Calculated properties

* CsCl-type RhFe: DFT-PBEsol magnetic moment 2.10 μB per atom; vs expt.: saturation moment per atom = 1.85 μB (CsCl-type, polycrystal, 52.0 at.% Rh; high-temperature ferromagnetic phase, extrapolated to 0 K, magnetization)
* MnFeCo3Ni3 (P4mm): DFT-r2SCAN magnetic moment 1.66 μB per atom
* BeFeNi2 (P4/mmm), +2.25% biaxial strain in (001), no Poisson relaxation: DFT-PBEsol magnetic moment 0.82 μB per atom
* Co2PtAl4 (Cm), lattice fixed to that of Co2NiAl4: DFT-r2SCAN magnetic moment 0.22 μB per atom
* Fe7PtPd6 (P4/mmm), +0.75% (001) biaxial strain: DFT-PBEsol magnetic moment 1.64 μB per atom
* TlCuMnO2 (Pnma): DFT-r2SCAN magnetic moment 0.00 μB per atom
* chromium dibromide (CrBr2) (P42/mnm): DFT-HSE06 magnetic moment 1.33 μB per atom
* Ru2CoAg (Pmmm): DFT-PBE (remark: doubtful) magnetic moment 0.24 μB per atom
* V2TaMoO8 (Cmmm): MS2 magnetic moment 0.42 μB per atom
* NiFe (R-3m): DFT-PBE magnetic moment 1.61 μB per atom; vs expt.: Fe0.5Ni0.5 (alloy, Fm-3m): saturation moment per atom = 1.69 μB (experimental value quoted from Swartzendruber et al.)
* zincochromite (zinc chromite), -2.4% (001) biaxial strain: DFT-PBEsol (remark: not the ground state) magnetic moment 0.86 μB per atom
* MnCoAsCl (P3m1), under an applied pressure of 4 GPa: DFT-PBEsol magnetic moment 0.61 μB per atom
* FeCo2Ni4 (R-3m): PW91 magnetic moment 1.17 μB per atom
* Fe4Co3Ni (Cmmm), +3% [100]/[010] shear strain: DFT-PBEsol magnetic moment 2.09 μB per atom
* Gd3YV4O16 (C222): PBE+U magnetic moment 0.88 μB per atom
* Fe3SSe2 (P-6m2), -2.4% uniaxial strain along [1-100]: DFT-PBE magnetic moment 0.93 μB per atom
* HgFeAl4S8 (F-43m): r²SCAN+rVV10 magnetic moment 0.29 μB per atom
* L10 iron platinum (P4/mmm), +0.5% (001) biaxial strain: DFT (LDA) magnetic moment 1.54 μB per atom; vs expt.: unstrained FePt (P4/mmm): net moment = 1.7 μB/atom
* NaCl-type neodymium monoselenide: AM05+SOC magnetic moment 1.85 μB per atom
* Mn4B6O15 (P1): PBE+U magnetic moment 0.00 μB per atom
* MoCrB4 (P6/mmm), +0.75% [1-100] uniaxial strain: DFT-PBEsol magnetic moment 0.00 μB per atom
* Li2MnFeO4 (P2), -0.5% (001) biaxial strain: DFT-PBE magnetic moment 0.00 μB per atom
* WCrO6 (P4/mmm): PBEsol+U magnetic moment 0.02 μB per atom
* nickel thiophosphate (NiPS3) (C2/m): vdW-DF-cx (remark: not the ground state) magnetic moment 0.26 μB per atom